DFT results

When a neutral oxygen vacancy (VO) (site 4 of 4) in Hf3ZrO8 (Pmmm, orthorhombic) (24-atom supercell) is calculated with PBEsol0, the calculated largest gap near E_F is 2.997 eV and the calculated HOMO-LUMO energy gap ΔE_HL is 2.480 eV. We ran HSE06@PBE on a neutral gallium-on-indium antisite defect (GaIn) in GaInN2 (P-4m2, tetragonal) (32-atom supercell) and found that its calculated largest gap near E_F is 1.206 eV and its calculated HOMO-LUMO energy gap ΔE_HL is 1.206 eV. Experimentally, In0.5Ga0.5N (alloy, wurtzite, P63mc) has a band gap of 1.75 eV (film, 295 K, optical absorption). When a neutral O vacancy (site 4 of 8) in HfTi3O8 (Cm) (36-atom cell) is calculated with HSE03, the calculated largest gap near E_F is 2.954 eV and the calculated HOMO-LUMO energy gap ΔE_HL is 0.519 eV. We ran HSE on T2-Al2MgC2 and found that its calculated largest gap near E_F is 2.516 eV and its calculated HOMO-LUMO energy gap ΔE_HL is 2.516 eV. When a neutral barium vacancy (VBa) (site 3 of 3) in Nb2Ba4O9 (P63/m, hexagonal) (30-atom supercell) is calculated with PBE0@PBE, the calculated largest gap near E_F is 5.074 eV, the calculated HOMO-LUMO energy gap ΔE_HL is 1.094 eV, the net spin magnetisation per cell is 2 μB and the highest spin magnetic moment among all atomic sites is 0.162 μB. When SiO2 (silicon dioxide) (Pna21, orthorhombic) is calculated with HSE06@PBE, the calculated largest gap near E_F is 7.431 eV and the calculated HOMO-LUMO energy gap ΔE_HL is 7.431 eV. Experiment gives SiO2 (amorphous, fused silica) a band gap of 9.0 eV (298 K). When Ge3Si (P3m1, trigonal) is calculated with HSE, the calculated largest gap near E_F is 0.654 eV and the calculated HOMO-LUMO energy gap ΔE_HL is 0.654 eV. We ran r²SCAN+D3(BJ) on a neutral lithium interstitial (Li_i) in ZB gallium(III) arsenide (32-atom supercell) and found that its calculated largest gap near E_F is 0.591 eV and its calculated HOMO-LUMO energy gap ΔE_HL is 0.000 eV. As measured, undoped GaAs (F-43m) has a band gap of 1.43 eV (bulk).